LaPS [Pnma, No. 62], antimony at the phosphorus position (SbP), substituted fraction x = 1/8
functional: HISS
computed largest energy gap near the Fermi level: 0.830 eV
computed energy gap between occupied and unoccupied states: 0.830 eV

Ga2AlN3 [Pm, No. 6]
functional: DFT-PBEsol
computed largest energy gap near the Fermi level: 2.342 eV
computed energy gap between occupied and unoccupied states: 2.342 eV
experiment: Ga2AlN3 (alloy, P63mc): band gap 4.09 eV (film, photoluminescence peak)

AgAlS2 [P3m1, No. 156], chromium at the silver position (CrAg), substituted fraction x = 1/9
functional: DD-r2SCANH
computed largest energy gap near the Fermi level: 2.098 eV
computed energy gap between occupied and unoccupied states: 2.098 eV
total magnetic moment per cell: 5 μ_B
maximum site-projected spin moment: 4.059 μ_B
experiment: undoped AgAlS2 (I-42d): band gap 3.13 eV (single crystal, room-temperature gap)

ScInGe2O7 [C2, No. 5]
functional: r2SCANh
computed largest energy gap near the Fermi level: 4.513 eV
computed energy gap between occupied and unoccupied states: 4.513 eV

Ge2Sb4STe7 [Pm, No. 6], neutral germanium antisite on the tellurium site (GeTe) (site 6 of 7), calculated in a cell of 28 atoms
functional: hybrid DFT (HSE06)
computed largest energy gap near the Fermi level: 0.444 eV
computed energy gap between occupied and unoccupied states: 0.000 eV

Zn3AsBr2I [Pm, No. 6], neutral zinc monovacancy (VZn) (next to 1 As and 3 Br), calculated in a cell of 28 atoms
functional: hybrid DFT (HSE06)
remark: doubtful: the moment doesn't fit the electron count, so bands are partly filled on this k-mesh
computed largest energy gap near the Fermi level: 1.226 eV
computed energy gap between occupied and unoccupied states: 0.000 eV
total magnetic moment per cell: 1 μ_B
maximum site-projected spin moment: 0.453 μ_B

Ba3Y4O9 [R3, No. 146]
functional: PBEsol0
computed largest energy gap near the Fermi level: 5.544 eV
computed energy gap between occupied and unoccupied states: 5.544 eV
experiment: band gap 5.59 eV (powder, diffuse reflectance)

ZrV2O7 [Pa-3, No. 205], ruthenium at the vanadium position (Ru_V), substituted fraction x = 1/8
functional: DD-PBE0
remark: doubtful
computed largest energy gap near the Fermi level: 2.031 eV
computed energy gap between occupied and unoccupied states: 2.031 eV
experiment: undoped ZrV2O7 (Pa-3): optical gap 2.05 eV (ceramic, 298 K, UV-vis absorption)